Calculated properties

Q: What does HSE06 give for a neutral Mg antisite on the Pd site (Mg_{Pd}) (8-fold site) in In₃Pd₄Mg₂ [#164] (36 atoms/cell)?
A: The DOS near EF (about ±0.4 eV) is 0.274 states/eV per atom.

Q: What does PBEsol+D3(BJ) give for the (001) facet of AuCaSrN [#63] (thickness t = 9.8 Å)?
A: The E_surf is 1.19 J m⁻².

Task: estimate the r²SCAN+SOC result for a neutral Zn antisite on the Sn site (Zn_{Sn}) in ordered Ba₀.₅Sr₀.₅ZnSi₀.₅Sn₀.₅ [#156] (24 atoms per supercell, pure elements as reference) (remark: doubtful: it includes the strain energy of another functional's geometry).
Answer: defect formation enthalpy ΔHf 1.41 eV

Task: estimate the r²SCAN result for a neutral In-on-As antisite (next to 4 Ga) in InGaAs2 [Pmm2] (24-atom cell).
Answer: mean radial displacement of the defect's first coordination shell (positive outward) 0.117 Å and maximum host-atom displacement 0.132 Å

Q: What does r²SCAN give for alpha-zirconium monosilicide?
A: The volume is 17.7 Å³ per atom.
When it is measured, the volume is 17.41 Å³/atom (diffraction).

Task: estimate the rMGGAC result for the (0001) facet of Bi₃Au₂ [#194] (thickness t = 6.7 Å).
Answer: vacuum work function 4.50 eV

Task: estimate the PBEsol result for the (112̄0) facet of Pd₃Pt [#187] (thickness t = 4.1 Å).
Answer: vacuum work function 5.01 eV

Task: estimate the PBEsol result for the (100) facet of Zn₂WTi₅ [#139] (thickness t = 4.5 Å).
Answer: DOS near EF (about ±0.2 eV) 1.411 states/eV per atom

Q: What does PBEsol give for a (10-10) film of BiSrNa (approximately 7 Å thick, indexed in the unit cell of the ordered structure)?
A: The electron affinity (EA) is 2.98 eV.

Q: What does r²SCAN give for Cl substituting for F in SrCrF4 [I4/mcm] (1 in 16)?
A: The net spin magnetization integrated over the cell is 16 μB and the max. atomic spin moment ms is 3.279 μB.

Task: estimate the r²SCAN result for a neutral In monovacancy (V_{In}) (site 1 of 4) in In₈Mg₄Ba [#12] (26 atoms per supercell, pure elements as reference).
Answer: defect formation enthalpy ΔHf 0.83 eV

Q: What does mBEEF give for the (010) facet of zinc selenide (ZnSe) [#59] (thickness t = 12.3 Å)?
A: The electron affinity (EA) is 3.86 eV.
As measured, ZnSe (F-43m) has an electron affinity of 4.09 eV (300 K).

Task: estimate the SCAN+rVV10 result for Ca substituting for Ta in L12 TaCo3 [Pm-3m] (1 in 8).
Answer: DOS near EF (about ±0.4 eV) 0.872 states/eV per atom

Q: What does HSE06 give for a neutral Au monovacancy (V_{Au}) (next to 5 Au and 7 Cu) in Cu₇Au₅ [#12] (Cu-rich case, periodic cell with 36 atoms) (remark: doubtful: it includes the strain energy of another functional's geometry)?
A: The defect formation enthalpy ΔHf is 0.79 eV.

Q: What does PBEsol give for the (112̄0) facet of CdSr₂O₃ [#164] (thickness t = 10.6 Å)?
A: The E_surf is 1.11 J m⁻².

Q: What does HSE06 give for AlZnY₂ [#225]?
A: The DOS near EF (about ±0.2 eV) is 0.435 states/eV per atom and the mean Fermi speed is 5.181 10⁵ m/s.

Task: estimate the r²SCAN result for the (110) facet of Ti₆C₃O₂ [#12] (thickness t = 13.0 Å).
Answer: E_surf 2.83 J m⁻²

Task: estimate the HSE06 result for a neutral Cu antisite on the Te site (Cu_{Te}) in VCu₃Se₂Te₂ [#35] (32 atoms per supercell, pure elements as reference) (remark: doubtful: it includes the strain energy of another functional's geometry).
Answer: defect formation enthalpy ΔHf 2.91 eV

Q: What does HSE06 give for ordered Mg₀.₅Hg₀.₅O [#15]?
A: The volume is 13.1 Å³ per atom.

Q: What does MS0 give for P substituting for N (next to 3 Hf and 3 V) in HfV3Ga2N2 [P3m1] (1 in 8)?
A: The DOS near EF (about ±0.4 eV) is 0.565 states/eV per atom.

Q: What does r²SCAN+SOC give for a Ga substitutional on Si (Ga_{Si}) (site 1 of 10) in ordered Ge₀.₅Si₆.₅C [#8] (1 of 26 replaced)?
A: The DOS near EF (about ±0.4 eV) is 0.121 states/eV per atom.

Task: estimate the r²SCAN+SOC result for a Ca substitutional on Sr (Ca_{Sr}) (site 2 of 2) in CuSr₂Ba [#160] (1 of 14 replaced).
Answer: ΔE_sub 0.04 eV

Task: estimate the PBEsol result for a (110) film of HfO2 (about 11 Å thick).
Answer: computed E_gap 3.88 eV

Task: estimate the AM05 result for a Hf substitutional on Al (Hf_{Al}) in rhombohedral lanthanum aluminate (1 of 8 replaced) (remark: doubtful: it includes the strain energy of another functional's geometry).
Answer: ΔE_sub 1.47 eV